Calculated properties

- VWSe2Te2, free-standing 2D crystal, uniaxial strain ε_xx = +1.5%, x ∥ shortest lattice vector: r2SCAN+rVV10 (remark: doubtful) vacuum work function 4.84 eV
- YLuAl2O6 (space group P-3m1), -0.8% biaxial strain in the (10-10) plane: mBJ average electron effective mass 0.47 m₀
- Rb4AgInH8 (space group Cmmm): PET-OMAD-S (machine-learned potential) K_0 12 GPa
- fcc Pd: PBE+SOC average DOS within approximately ±0.2 eV of the Fermi level 2.062 states/eV per atom, average v_F 2.883 10⁵ m/s
- EuSiN2 (space group P3m1, trigonal): PBEsol+U calculated E_gap 0.00 eV
- NbTaNa2Se6 (space group R3, rhombohedral): SevenNet-0 (machine-learned potential) elastic tensor component C11 54.61 GPa, elastic tensor component C12 39.35 GPa, elastic tensor component C13 28.78 GPa, elastic tensor component C33 50.19 GPa, elastic tensor component C44 -9.35 GPa
- Se2MoO9 (space group P-3m1, trigonal): PET-OMat-S (machine-learned potential) elastic tensor component C44 161.0 GPa
- B-Ta2O5 (space group C2/c, monoclinic), under 2 GPa pressure: DFT-r2SCAN average volume per atom 11.8 A^3/atom; vs experiment: Ta2O5 (Pmmm) at ambient pressure: volume 12.73 Å³/atom (diffraction)
- LiNaI6O16 (space group P-4, tetragonal), under biaxial strain of +1.6% in the (100) plane, other dimensions fixed: r2SCAN+D3(BJ)-ATM calculated E_gap 3.48 eV
- AlIn4As5 (space group R3m, rhombohedral), +1.5% [0001]/[1-100] shear strain: PET-OMAD-S+D3(BJ) (machine-learned potential) strain energy per atom 0.433 meV atom⁻¹, τ_shear 0.343 GPa
- PbSi5N8 (space group R-3m, rhombohedral), under biaxial strain of +4.5% in the (0001) plane, other dimensions fixed: DFT-PBEsol avg. NN distance r_NN 1.914 Å, minimum distance from Pb to its nearest neighbors 2.186 Å, maximum distance from Pb to its first-shell neighbors 2.186 Å
- Ga6P3As2Sb (space group Cm, monoclinic), under biaxial strain of +1% in the (010) plane: PBE0@PBE calculated direct band gap 1.536 eV
- Ti8Si7Ge (space group P2/m, monoclinic), -1.2% uniaxial deformation along [100]: vdW-DF-C09 average DOS within approximately ±0.4 eV of the Fermi level 0.593 states/eV per atom
- SnScSbTe4, sheet: HSE03 calculated E_gap 0.76 eV
- KSb2 (space group Fd-3m): WC (remark: doubtful) average DOS within approximately ±0.2 eV of the Fermi level 0.839 states/eV per atom
- ZrHfO4 (space group Pc, monoclinic), under biaxial strain of +1% in the (100) plane: DFT-PBEsol average volume per atom 11.6 A^3/atom
- HfZrTi2Se8 (space group C222), -0.75% biaxial strain in the (010) plane: DFT-r2SCAN average volume per atom 24.8 A^3/atom
- CrTiHfN3 (space group P3m1), +1.2% uniaxial strain along [0001]: SevenNet-l3i5 (machine-learned potential) average volume per atom 10.1 A^3/atom
- BiRuO3 (space group R3m): DFT-PBE heat of formation -0.84 eV/atom
- NiZr2P (space group P21/m, monoclinic), under biaxial strain of +2.4% in the (001) plane, other dimensions fixed: DFT-PBE average DOS within approximately ±0.2 eV of the Fermi level 0.802 states/eV per atom, strain energy per atom 20.82 meV atom⁻¹, ⟨σ_∥⟩ (tension positive) 7.823 GPa
- B7N2P3As2 (space group Imm2, orthorhombic): PET-OMat-S (machine-learned potential) frequency of the lowest Γ-point optical mode (negative values denote imaginary frequencies) 69.07 cm⁻¹
- SiGe3C4 (space group P-43m, cubic): DFT-PBEsol ε(0) 10.9
- Al2InGaSe6 (space group R3): DFT-PBE volumetric mass density 5.220 g cm⁻³, avg. NN distance r_NN 2.575 Å, lattice parameter a 6.628 Å, lattice parameter c 17.86 Å, average distance from the Se site to the atoms in its nearest-neighbour shell 2.624 Å
- zinc blende ZnTe, under biaxial strain of +2.4% in the (001) plane: SevenNet-0 (machine-learned potential) strain energy per atom 4.638 meV atom⁻¹, ⟨σ_∥⟩ (tension positive) 1.035 GPa